compound & space group & system & functional & remark & result & measured \\
\hline
KRbBrI & P4/mmm, tetragonal & - & PET-OMAD-S (machine-learned potential) & - & G$_{Hill}$ 6.07 GPa; Young's modulus (Voigt–Reuss–Hill average) 15.58 GPa; C$_{11}$ 20.30 GPa; C$_{12}$ 12.78 GPa; C$_{13}$ 3.27 GPa; C$_{33}$ 28.32 GPa & - \\
Zr$_3$Hf$_4$C$_3$N$_4$ & I4mm, tetragonal & - & PBE & - & enthalpy of formation -1.47 eV/atom & - \\
Sn2GeSi & R3m & +3.6% biaxial strain in the (0001) plane & PET-OMat-S (machine-learned potential) & - & V/N 30.7 A^3/atom & - \\
Ba2LiGaO4 & P4/mmm & - & PBEsol & - & V/N 15.6 A^3/atom & - \\
AlPtCo$_2$ & Pmmm, orthorhombic & +1.6% biaxial strain in the (100) plane & PBEsol & - & distance from cobalt to the furthest atom in its first coordination sphere 2.717 Å; perpendicular strain ε$_⊥$ along the (100) normal -0.956 % & - \\
PtCoGeSi & Pm, monoclinic & -1.5% biaxial strain in the (001) plane & PET-OMat-S (machine-learned potential) & - & V/N 14.2 A^3/atom & - \\
ordered Hf$_{0.25}$Ti$_{0.75}$N & P4/mmm, tetragonal & +1.5% biaxial strain in the (100) plane & PBE & - & density of states within about 0.2 eV of the Fermi energy 0.435 states/eV per atom; strain energy per atom 7.248 meV/atom; average in-plane stress (tensile positive) 7.546 GPa & - \\
alpha-cristobalite silica & - & -2% uniaxial strain along [110] & PBE & - & unit cell dimension a 5.029 Å; c-axis length 7.064 Å; volumetric mass density 2.234 g/cm³; mean nearest-neighbour distance 1.636 Å; minimum first-shell coordination distance d$_{min}$ of Si 1.636 Å; distance from silicon to the furthest atom in its first coordination sphere 1.636 Å & unstrained SiO2 (P43212): a = 4.969, c = 6.926 Å (powder, 303 K, diffraction); unstrained SiO2 (cristobalite, P41212): density = 2.26 g/cm³ (X-ray density, phase in fly ash sintered at 1200 C, X-ray diffraction) \\
niobium pentoxide & Pmm2, orthorhombic & - & PBEsol & - & unit cell dimension a 3.810 Å; cell parameter along the b axis 7.319 Å; c-axis length 6.189 Å; volumetric mass density 5.115 g/cm³; mean nearest-neighbour distance 1.918 Å & Nb2O5 (phase not stated): density = 4.47 g/cm³ (theoretical (fully dense)) \\
cubic calcium titanate & Pm$\bar{3}$m, cubic & - & WC & - & CBM effective mass 0.52 m0 & - \\
1T-hafnium diselenide & - & - & PBE+D3(BJ) & - & V/N 24.2 A^3/atom & - \\
potassium aluminum molybdate & P$\bar{3}$m1, trigonal & +2.4% biaxial strain in the (0001) plane & PBE & - & V/N 17.1 A^3/atom & - \\
NaLiGa8 & C2/m & - & PBEsol & doubtful & unit cell dimension a 11.95 Å & - \\
Mo$_3$TiN$_4$ & P$\bar{3}$m1, trigonal & -2% biaxial strain in the (0001) plane & SevenNet-l3i5 (machine-learned potential) & - & strain energy per atom 11.15 meV/atom; average in-plane stress (tensile positive) -8.964 GPa & - \\
GaIn$_3$N$_2$As$_2$ & R3m, rhombohedral & - & PBE & - & density of states within about 0.4 eV of the Fermi energy 0.135 states/eV per atom & - \\
copper & Fm$\bar{3}$m, cubic & at 3 GPa & GFN1-xTB (tight binding) & - & V/N 13.5 A^3/atom & Cu (Fm-3m) at ambient pressure: volume = 11.60 Å³/atom (diffraction) \\
BaSrPb2O6 & P4/mmm & - & MACE-MPA-0 (machine-learned potential) & - & G$_{Hill}$ 52.38 GPa; Young's modulus (Voigt–Reuss–Hill average) 134.9 GPa; C$_{11}$ 206.6 GPa; C$_{12}$ 55.87 GPa; C$_{13}$ 54.31 GPa; C$_{33}$ 209.1 GPa & - \\
TiNi$_4$GeO$_8$ & F$\bar{4}$3m, cubic & - & r2SCAN & not the ground state & theoretical E$_{gap}$ 2.07 eV & - \\
tantalum disulfide & C2/m, monoclinic & - & optB88-vdW & - & density of states within about 0.4 eV of the Fermi energy 0.476 states/eV per atom & - \\
GaInAsSb & R3m, rhombohedral & +3% biaxial strain in the (0001) plane, other dimensions held & PBE+D3(BJ) & - & theoretical E$_{gap}$ 0.00 eV & - \\
Zr$_2$SrBaO$_6$ & P4/mmm, tetragonal & -1.5% biaxial strain in the (001) plane & LDA & - & V/N 13.6 A^3/atom & - \\
MnRhGe & P-62m & -2% uniaxial strain along [1-100] & PBEsol & - & average transverse strain 0.826 % & - \\
NiZrSi$_2$ & Pmn2$_1$, orthorhombic & -0.5% biaxial strain in the (001) plane & PBEsol & - & density of states within about 0.2 eV of the Fermi energy 0.290 states/eV per atom; strain energy per atom 0.733 meV/atom; average in-plane stress (tensile positive) -1.562 GPa & - \\
W$_2$VNb & Cm, monoclinic & - & SevenNet-l3i5 (machine-learned potential) & - & shear sound speed (polycrystalline) 2.005 km s⁻¹; θ$_D$ from the mean sound velocity 268.5 K & - \\
ordered Hf$_{0.8}$Zr$_{0.2}$C & R$\bar{3}$m, rhombohedral & - & PBE & - & unit cell dimension a 3.295 Å; c-axis length 40.35 Å; volumetric mass density 11.36 g/cm³; mean nearest-neighbour distance 2.327 Å; minimum first-shell coordination distance d$_{min}$ of C 2.323 Å; distance from carbon to the furthest atom in its first coordination sphere 2.346 Å & - \\
zinc-blende AlP & F-43m & -1.5% uniaxial strain along [001] & PBE & - & static relative permittivity 10.4 & unstrained AlP (F-43m): static permittivity = 9.8 (compilation) \\
sulfur & P3$_2$21, trigonal & - & PBE & - & theoretical E$_{gap}$ 2.47 eV & S (orthorhombic, Fddd): band gap = 2.6 eV \\
Mo$_2$W$_2$S$_7$Te & P3m1, trigonal & - & GFN1-xTB (tight binding) & without LO-TO splitting & maximum zone-center phonon frequency (no LO-TO splitting) 448 cm-1 & - \\
cubic palladium diselenide & - & - & vdW-DF-cx & - & density of states within about 0.4 eV of the Fermi energy 0.574 states/eV per atom & - \\
Cd$_2$Rb$_2$Cl$_3$I$_3$ & P$\bar{4}$m2, tetragonal & - & PET-OMat-S (machine-learned potential) & - & enthalpy of formation -1.27 eV/atom & - \\
VNb$_4$ZrN$_6$ & P3m1, trigonal & - & PET-OMat-S (machine-learned potential) & - & V/N 10.9 A^3/atom & - \\
MoV$_2$NbO$_6$ & R3, rhombohedral & - & SCAN & doubtful & theoretical E$_{gap}$ 0.00 eV & - \\